BaAg2SnS4 in I222 was studied in SevenNet-l3i5 (machine-learned potential), where its volume equals 26.2 Å3/atom. In the lab, BaAg2SnS4 (I222) shows a volume of 24.78 Å³/atom (diffraction).

Within GGA-PBE, a two-dimensional (2D) nanosheet of MoO6Te (on the lattice of WMoO6) (remark: doubtful) is found to have a mean density of states in a window of roughly ±0.2 eV centred on E_F of 0.215 states/eV per atom.

NbPCl in P-6m2 was studied in optB88-vdW, where its mean density of states in a window of roughly ±0.4 eV centred on E_F equals 0.653 states/eV per atom.

Within GGA-PBE, aluminium antimonate (AlSbO4) in I-4, no. 82 (at 1.5 GPa) is found to have a theoretical minimum vertical band gap of 3.179 eV.

In2N2Sr3Zr3 in P-4m2, no. 115 was studied in GGA-PBEsol, where its a equals 4.775 Å, its lattice parameter c equals 9.560 Å, its D_calc equals 6.051 g/cm3, its mean nearest-neighbour distance equals 2.520 Å, its d_min(In–first shell) equals 3.211 Å and its longest In–neighbour distance in the first coordination sphere equals 3.554 Å.

Within SevenNet-0 (machine-learned potential), Co9FeMnPt in P3m1, no. 156 (-1% biaxial strain in the (0001) plane) is found to have an E(ε) − E(0) of 2.200 meV atom⁻¹ and an average in-plane normal stress (+ tensile, − compressive) of -3.131 GPa.

Within r²SCAN, a sheet of ZrSnSe4 (on the lattice of TiSnSe4) is found to have a theoretical VBM–CBM gap of 0.00 eV.

Within HSE06@PBE, Sn2GeSi3N8 in Pm (+1.2% uniaxial strain along [001]) is found to have a theoretical minimum vertical band gap of 3.204 eV.

Within rigid-ion Morse (force field), TiO2 in P3121 is found to have a volume of 19.2 Å3/atom. In the lab, TiO2 (P42/mnm) shows a volume of 10.40 Å³/atom (diffraction).

Within GGA-PBEsol, CoFe4O5 in I4/mmm, no. 139 (+4.5% shear strain between [110] and [001]) is found to have a magnetization M of 1.90 Bohr magnetons per atom.

Within PBE+U, CrCsF6Mg in Imma, no. 74 is found to have an a of 7.361 Å, a unit-cell edge length b of 7.413 Å and a lattice parameter c of 10.50 Å.

Within r²SCAN, HfO4Sn in P-421m, no. 113 is found to have an electron effective mass m* of 0.43 m_0.

Within r²SCAN, Na9Pb4 in Cmcm, no. 63 is found to have an E_f of -0.24 eV atom⁻¹. When Na9Pb4 (P63/mmc) is measured, the formation enthalpy is -272 kJ/mol, or -0.217 eV/atom (298 K).

Al3AsSb2 in P3m1, no. 156 was studied in GGA-PBEsol, where its aggregate shear-wave velocity V_S equals 2.766 km/s and its Debye temperature (elastic) equals 305.1 K.

Within EAM (force field), NiPd in P-3m1, no. 164 is found to have a modulus of rigidity (Hill average) of 48.01 GPa, a VRH Young's modulus of 130.1 GPa, a second-order elastic constant C11 of 230.2 GPa, a second-order elastic constant C12 of 133.9 GPa, a second-order elastic constant C13 of 95.85 GPa and a second-order elastic constant C33 of 234.5 GPa.

orthorhombic-I hafnium dioxide in Pbca, no. 61 was studied in GGA-PBEsol, where its theoretical VBM–CBM gap equals 4.00 eV. When HfO2 (phase not stated) is measured, the band gap is 6.0 eV.